formula; space group; case; method; ΔHf [eV atom⁻¹]; measured
O16Sr4Ti3Zr3; C2; -; r²SCAN; -3.5; -
BeGa2SiN4; I-4; -; r²SCAN; -1.0; -
Lu3AlO6; R-3; -; r²SCAN; -3.7; -
Be2CuHg2InTe6; C2; -; r²SCAN+rVV10; -0.3; -
GePt4; I4/m; -; r²SCAN; -0.1; -
Al2CaTe4; R-3m; -; r²SCAN+rVV10; -0.9; -
Nb38O40Ta; P1; -; r²SCAN; -2.2; -
tetragonal rutile tin(IV) oxide; -; -; r²SCAN+rVV10; -2.0; formation enthalpy = -138.8 kcal/mol (rutile)
ζ-divanadium pentoxide; -; -; r²SCAN+U; -2.3; V2O5 (Pmmn): formation enthalpy = -1550 kJ/mol, or -2.295 eV/atom (298 K, Kubaschewski thermochemical tables)
Mn2Al3; I4/mmm; -; r²SCAN; -0.3; Mn2Al3 (phase not stated): formation enthalpy = -15.3 kcal/mol (298 K)
dicesium disulfide (Cs2S2); Pbam; -; r²SCAN+rVV10; -1.2; -
germanium(IV) oxide (GeO2); R-3m; spin-unpolarized; r²SCAN+rVV10; -1.7; GeO2 (phase not stated): formation enthalpy = -580 kJ/mol (298 K)